When orthorhombic Hf3ZrTi2Ag6 (Cmm2, no. 35) is calculated with PBEsol, the heat of formation is -0.1 eV/atom. When Hf4ZnSnN2 (P-6m2) is calculated with OFR2, the density of states within about 0.4 eV of the Fermi energy is 0.351 states/eV per atom. We ran r²SCAN+D3(BJ) on the (100) surface of Hg2ZnTe3 (I-4m2) (4.5 Å film) and found that its electron affinity (EA) is 3.5 eV. We ran HSE06 on tin-site tungsten (W(Sn)) in cubic IrSn2 (Fm-3m, no. 225) (1 out of 16) and found that its density of states within about 0.4 eV of the Fermi energy is 0.286 states/eV per atom. We ran SevenNet-0 (machine-learned potential) on rhombohedral Ru2CoNi2Al3 (R3m, no. 160) and found that its elastic tensor component C44 is 36.90 GPa, its Hill-averaged Poisson ratio is 0.396, its polycrystalline P-wave velocity is 5.796 km s⁻¹, its transverse sound velocity vt of the polycrystalline aggregate is 2.408 km s⁻¹ and its Debye temperature from elastic constants is 349.3 K. We ran MS1 on 9R-BaRuO3 (remark: doubtful: it includes the strain energy of another functional's geometry) and found that its heat of formation is -1.9 eV/atom. When the (100) facet of orthorhombic TiCoGe (Pnma, no. 62) (6.1 Å slab) is calculated with BEEF-vdW (remark: doubtful: it includes the strain energy of another functional's geometry), the surface energy per unit area is 2.3 J/m². When a neutral Ga vacancy (site 2 of 3) in Ga3BN2As2 (Cm) (32-atom cell, from the pure elements) is calculated with r²SCAN+D3(BJ), the defect formation energy is 2.8 eV. We ran SevenNet-l3i5 (machine-learned potential) on a neutral silver monovacancy (V(Ag)) (3-fold site) in monoclinic Ag5Hg4P8Cl5 (C2/m, no. 12) (44-atom cell, chemical potentials of the pure elements) and found that its defect formation energy is 0.4 eV. We ran HSE06 on a neutral hydrogen interstitial (H(i)) in monoclinic Nb2Ti3C5 (C2/m, no. 12) (30-atom cell, chemical potentials of the pure elements) (remark: doubtful: it includes the strain energy of another functional's geometry) and found that its defect formation energy is 1.3 eV. When a neutral gold monovacancy (V(Au)) (site 3 of 4) in tetragonal CaAu4Al8Si (P4mm, no. 99) (28-atom cell, chemical potentials of the pure elements) is calculated with r²SCAN-L (remark: doubtful: it includes the strain energy of another functional's geometry), the defect formation energy is 2.6 eV. When a neutral silver-on-arsenic antisite (Ag(As)) (next to 4 Ag and 4 Ce) in tetragonal CeAgAs2 (P4/nmm, no. 129) (32-atom supercell) is calculated with PBEsol, the mean radial displacement of the defect's first coordination shell (positive outward) is 0.031 Å and the maximum host-atom displacement is 0.069 Å. When a two-dimensional (2D) nanosheet of monoclinic TiAsS4 (P2/m, no. 10) (layer number N = 1) is calculated with r²SCAN+D3(BJ), the heat of formation is -0.7 eV/atom. We ran r2SCAN on zirconium-site sodium (Na(Zr)) in tetragonal Co2ZrSi2 (I4/mmm, no. 139) (1 out of 5) and found that its a-axis lattice constant is 3.738 Å, its c is 9.594 Å, its avg. dopant–NN distance (16 neighbors) is 2.975 Å and its ΔV_atom/V_atom is 0.941 %. We ran WC on rhombohedral LaAlS3 (R-3c, no. 167) (remark: doubtful: the cell is unstable against strain in DFT) and found that its Hill shear modulus is 25.99 GPa, its isotropic Young's modulus in the Voigt–Reuss–Hill (VRH) scheme is 70.96 GPa, its elastic tensor component C11 is 139.2 GPa, its elastic tensor component C12 is 81.10 GPa, its elastic tensor component C13 is 57.29 GPa and its elastic tensor component C33 is 125.0 GPa. We ran r2SCAN on the (110) surface of TaIrGe (F-43m) (8.4 Å film) and found that its avg. NN distance rNN is 2.522 Å, its vertical distance between the film's topmost and bottommost nuclei is 6.548 Å and its shortest interatomic distance d_min is 2.489 Å. We ran PBEsol on indium-site cadmium (Cd(In)) (next to 3 Cu, 3 In and 8 Ni) in trigonal Ni5Cu3In4 (P3m1, no. 156) (1 out of 12) and found that its substitutional energy is 0.3 eV. When a (100)-oriented slab of VZnGa2 (around 9 angstroms thick, outermost vanadium swapped out for titanium) is calculated with HSE06, the calculated VBM–CBM gap is 0.0 eV. We ran PET-OMAD-S (machine-learned potential) on orthorhombic AgCu6 (Immm, no. 71) and found that its mean atomic volume is 12 Å3/atom. We ran SOGGA on the (101) facet of tetragonal Fe2PtAl3 (P4/mmm, no. 123) (11.0 Å slab) and found that its vacuum work function is 4.0 eV. We ran MACE-MPA-0 (machine-learned potential) on orthorhombic V6Ir3Rh (Amm2, no. 38) and found that its Hill shear modulus is 69.12 GPa, its isotropic Young's modulus in the Voigt–Reuss–Hill (VRH) scheme is 186.3 GPa, its highest Γ-point phonon frequency of the simulation cell is 269.2 1/cm, its ΔH_mix relative to V3Rh2 (I4/mmm) and V3Ir2 (I4/mmm) is -4.431 meV/atom, its Hill-averaged Poisson ratio is 0.348 and its polycrystalline P-wave velocity is 4.949 km s⁻¹. We ran PBEsol on a (010)-oriented slab of PtAg3 (film thickness ~8 Å, {110}-oriented with respect to the parent cubic axes, Cu in place of the outermost Ag) and found that its vacuum work function is 4.8 eV. We ran r²SCAN+rVV10 on tetragonal Ti2Ni12AlGa (I4/mmm, no. 139) and found that its heat of formation is -0.4 eV/atom. When copper-site tantalum (Ta(Cu)) in L21 TiCu2Al (1 out of 16) is calculated with PBEsol, the substitutional energy is 1.6 eV. When the (10-10) facet of hexagonal TaWCo4 (P6_3mc, no. 186) (4.0 Å slab) is calculated with r²SCAN+rVV10, the surface energy per unit area is 3.1 J/m². We ran r2SCAN on Mn substituting for W in hexagonal WC (P-6m2) (1 in 18) and found that its a-axis lattice constant is 2.903 Å, its c is 2.822 Å, its avg. dopant–NN distance (6 neighbors) is 2.156 Å and its ΔV_atom/V_atom is -1.125 %. We ran SOGGA on hexagonal Sr2NiSi3 (P-62m, no. 189) and found that its density of states within about 0.4 eV of the Fermi energy is 0.350 states/eV per atom. We ran LDA on titanium-site calcium (Ca(Ti)) in monoclinic ordered Zr0.5Ti0.5Te2 (P2/m, no. 10) (1 out of 4) and found that its substitutional energy is -0.2 eV. We ran r2SCAN on copper-site cobalt (Co(Cu)) in rhombohedral Mg3Y2Cu (R-3m, no. 166) (1 out of 4) (remark: doubtful) and found that its substitutional energy is 1.1 eV. When orthorhombic WTiMo2Se8 (Imm2, no. 44) is calculated with GFN1-xTB (tight binding), the density of states within about 0.4 eV of the Fermi energy is 0.402 states/eV per atom. When CrRu6Pd2 (Immm) is calculated with PBEsol, the density of states within about 0.4 eV of the Fermi energy is 1.034 states/eV per atom and the ΔH_mix relative to CrRu8 (I4/mmm) and CrPd8 (I4/mmm) is 32.11 meV/atom. In the lab, undoped MgSiAs2 (I-42d) shows a band gap of 1.83 eV. We ran PBEsol on Pb substituting for Mg in chalcopyrite MgSiAs2 (I-42d) (1 in 10) and found that its calculated largest spacing between adjacent energy levels near the Fermi level is 0.438 eV and its calculated occupied-unoccupied gap is 0.241 eV.